[optB88-vdW//r²SCAN+rVV10] bare TiC(100), reaction MoO2Cl2 → MoO2Cl* + Cl*, 1.21 nm² cell (remark: not checked against measurements): reaction energy from the separated reactants to the adsorbed products = -2.48 eV
[r²SCAN+rVV10] tetragonal P42/nmc HfO2 with Al substituting 6.25% of the cation sites and charge-compensating vacancies on 1.56% of the O sites, clamped to the polar phase's (111) plane at +2% biaxial strain, in its own lowest orientation, one quasi-random Hf30Al2O63 cell (remark: this method missed its lab check; the tetragonal cell is distorted, and is tetragonal only on average): average clamped static dielectric constant = 38.4, static ε^S33 in the film frame, fourfold axis at ~55° to the film normal = 32.1, lowest principal static dielectric constant at constant strain = 21.2, intermediate principal value of the clamped static dielectric tensor = 36.9, largest eigenvalue of the static dielectric tensor at fixed strain = 57.0
[r2SCAN] a-InGaZnO4 model prepared by cooling at 270 K/ps, O atom (bonded to 1 In and 3 Zn; 3.84 Å from the defect) at interstitial H (charge +1; as a hydroxyl; nearest metals Zn at 2.5 Å, Ga at 2.6 Å, In at 2.6 Å, Zn at 2.9 Å and In at 3.1 Å) (remark: such values missed their lab check; a learned potential made the glass): ¹⁷O quadrupole coupling constant (C_Q) = -1.90 MHz, quadrupolar asymmetry parameter ηQ = 0.61
[r2SCAN] B2Ta3 in P4/mbm: cell parameter a = 6.181 Å, unit cell dimension c = 3.287 Å; vs experiment: a = 6.184 Å (U3Si2 type)
[r2SCAN] RuSiTi in Pnma, axes b < a < c: cell parameter a = 6.123 Å, b = 3.974 Å, unit cell dimension c = 7.111 Å
[r2SCAN] NTa2 in P-31m, Co replacing Ta (remark: not checked against measurements): dissolution energy of Co with elemental bulk Co and Ta as reference states = 2.32 eV
[PBEsol (partly with r²SCAN force constants) + T-matrix and Boltzmann transport] wurtzite GaN in P63mc, Sn on Ga's site, charge +1, no free-carrier scattering, 1e20 defects/cm³ (remark: the same calculation in r2SCAN missed its lab check on dopants that give free carriers; the defect's scattering is probably a little low): ⟨τph-def⁻¹⟩ at 1 THz = 0.034 ns⁻¹, ⟨τph-def⁻¹⟩ at 1.5 THz = 0.21 ns⁻¹, ⟨τph-def⁻¹⟩ at 2 THz = 0.85 ns⁻¹, ⟨τph-def⁻¹⟩ at 3 THz = 11 ns⁻¹, ⟨τph-def⁻¹⟩ at 4 THz = 64 ns⁻¹, ⟨τph-def⁻¹⟩ at 6 THz = 21 ns⁻¹
[r²SCAN+rVV10 with PBEsol's Born charges and ε∞] C-substituted anatase TiO2 (1 C on Ti sites per 8 formula units), stress-free, space group P1, the ideal anatase cell's axes a ≤ b, single domain at 0 K and fixed strain (remark: this method missed its lab check; the cell is polar, so this may be a frozen ferroelectric's response): ⟨εs⟩ = 32.5, static εr (E ∥ a) = 34.6, b-axis static dielectric constant = 41.0, static dielectric constant along c = 21.8
[r2SCAN] AlNi in Pm-3m, (211) surface plane, 16.3 Å slab, with a stepped cut in a cell of 4.95 × 8.09 Å: WF = 4.70 eV; vs experiment: AlNi (CsCl structure (B2), Pm-3m): work function = 4.81 eV ((110) face, photoemission low-energy cutoff)
[PBEsol ΔSCF on r²SCAN+rVV10 geometries] TMS-functionalized α-cristobalite SiO2(101) with 2.4 O-TMS and 2.4 OH per nm², C atom (in C4F6; bonded to 2 F and C, and to C of the surface) of reacted hexafluorobutadiene (turned into C5H3F6 (with CH3 from the slab, on Si)), coverage 0.61 per nm² (remark: its lab check passed, but had no case like this; one of several forms of this termination; other products may be lower): carbon 1s ionisation energy referred to the adsorbate-free surface's vacuum level after calibration against a single measured line = 294.31 eV
[rev-vdW-DF2] OBO_ads on molybdenum (321): shortest O-Mo distance (adsorbate O, surface Mo) = 2.16 Å, shortest B-Mo distance (adsorbate B, surface Mo) = 2.26 Å, maximum O-B bond length within the adsorbate = 1.40 Å
[HISS] SiO2 layer on Si(001), Si dangling bond (backed by three Si, a centre of the Pb family) near the interface, 0.9 Å into the Si from interface 1, total charge +1, reaction: Si-H + H on an anion → bare Si + H2 (remark: one path at one site in one model; the H2 is bound to the site; may include a change elsewhere in the stack; the same calculation in HSE06 missed its lab check): energy of the transition state with respect to a lone neutral dangling bond, a free H2 molecule and a hole at the Si VBM = 0.57 eV, final-state energy EFS measured from the separated neutral dangling bond, gas-phase H2 and hole at the top of the Si valence band = 0.00 eV
[optB86b-vdW on r²SCAN geometries] NZr in Fm-3m, Al replacing N (remark: not checked against measurements): solution energy of Al relative to bulk Al and N2 = 8.05 eV
[transition-state theory on rev-vdW-DF2//r²SCAN+rVV10] ruthenium (0001) surface with an ordered (2×2) oxygen adlayer in hcp hollows at 1/4 monolayer coverage, reaction RuO4 → RuO3* + O*, 1.01 nm² cell, gas at 10 Pa (remark: this method missed its lab check on sticking probabilities; a lower, reacted state exists; its electronic state is in doubt): Arrhenius activation energy for reaction from the adsorbed state (250 °C) = 0.30 eV, log k (base 10, k in s⁻¹) for the surface reaction from the adsorbed state at 250 °C = 10.1, log10 of the reverse rate constant in s⁻¹ at 250 °C = 11.5, log10(r_fwd / s⁻¹) per site at 250 °C, reverse reaction neglected = 4.3
[PBE0-D3(BJ) on r²SCAN+rVV10 geometries] fluorosilicate glass (SiOF) with 7% F (modelled as Si36F8O68), reaction Si-O + NH3 → Si-NH2 + H-O of one molecule with one Si-O bond, at the bond with the lowest transition state found (remark: barely checked against measurements; the glass is a bond-switching model; probably about 0.2 eV too low, to judge by coupled cluster on molecules; includes the molecule's move from another atom, where it may react more easily): activation energy relative to the molecule's lowest-energy state next to the bond = 0.81 eV
[PBE0-D3(BJ)//ωB97X-D3(BJ)] ionizing collision of an electron with a free RhO2 molecule producing RhO + O⁺ + 2e (remark: not checked against measurements): thermodynamic threshold energy at 0 K = 17.75 eV
[r²SCAN ΔSCF on r²SCAN+rVV10 geometries] clean AlN(10-10), C atom (bonded to 3 H and Si; one of 3 alike) of intact adsorbed SiMe3Cl, coverage 1.08 per nm² (remark: not checked against measurements; at best metastable, as a reacted form is lower): C 1s binding energy shift relative to C bonded to 3 H and one Si in gas-phase SiMe3Cl = -0.44 eV, initial-state part of the C 1s shift (relative to C bonded to 3 H and Si in gaseous SiMe3Cl) = 0.71 eV, final-state (screening) part of the C 1s shift (relative to C bonded to 3 H and Si in gaseous SiMe3Cl) = -1.15 eV
[HSE06 (partly with r²SCAN force constants) + T-matrix and Boltzmann transport] 3C-SiC in F-43m, Ni on C's site, charge +2, Ni relaxed off the site, like an interstitial beside a vacancy, no free-carrier scattering, 1e20 defects/cm³ (remark: the same calculation in r2SCAN missed its lab check on dopants that give free carriers; may not be converged in the phonon mesh; from a small supercell, whose images affect the defect strongly): κL (300 K, defect mass perturbation only) = 277 W/m-K
[optB88-vdW//rev-vdW-DF2] reaction 5/2 Mo(s) + CO(g) → Mo2C(s) + 1/2 MoO2(s) (remark: not checked against measurements): reaction energy from total electronic energies = -3.01 eV, ΔrG at 200 °C, pi = 1 bar for every gas = -2.11 eV, ΔrG at 300 °C, pi = 1 bar for every gas = -1.92 eV, ΔrG at 400 °C, pi = 1 bar for every gas = -1.74 eV
[a collision-limit estimate on PBE0-D3(BJ)] gas-phase reaction Ti(vinyl)4 → Ti(vinyl)3 + vinyl (remark: not checked against measurements): log10 of an upper bound on the high-pressure rate constant in s⁻¹ at 200 °C = -8.9, log10 of an upper bound on the high-pressure rate constant in s⁻¹ at 300 °C = -4.1, log10 of an upper bound on the high-pressure rate constant in s⁻¹ at 400 °C = -0.7
[PW6B95-D3(BJ)//ωB97X-D3(BJ)] reactant complex (RC) for the abstraction SnCl4(g) + SiH3(g) → SnCl3(g) + SiH3Cl(g), doublet (remark: not checked against measurements): enthalpy relative to the separated reactants at 298 K = -19.0 kJ mol⁻¹
[r²SCAN+rVV10//rev-vdW-DF2] Si(CH3)3(OC(CH3)(CHC(CH3)(O))) adsorbed on Cu(111) (remark: the same calculation in rev-vdW-DF2 missed its lab check): binding energy to the surface (negative if bound) = -1.37 eV, formation energy (gas-phase reference states: CH4, H2O, SiH4, H2) = 5.07 eV
[rev-vdW-DF2] ScSi in Cmcm, (021) surface plane, outer planes as cut: Si/Sc/Sc/Si at depths of 0.0/1.1/1.3/2.4 Å, axes: 4.0 × 9.9 × 3.7 Å (remark: not checked against measurements): WF = 4.56 eV
[RPBE + transition-state theory with r²SCAN vibrations] ZrSi2 in Cmcm, 0.2 at.% excess Zr (remark: the same calculation in r2SCAN missed its lab check on diffusion in compounds; a lower path may exist): Arrhenius activation energy of the c-axis mass-transport diffusion coefficient of Zr (not the tracer coefficient) at 300 °C = 1.78 eV, base-10 logarithm of the net-transport diffusion coefficient of zirconium along [001], as distinct from its tracer value, in cm²/s at 100 °C = -32.0, base-10 logarithm of the net-transport diffusion coefficient of zirconium along [001], as distinct from its tracer value, in cm²/s at 300 °C = -23.7, base-10 logarithm of the net-transport diffusion coefficient of zirconium along [001], as distinct from its tracer value, in cm²/s at 400 °C = -21.3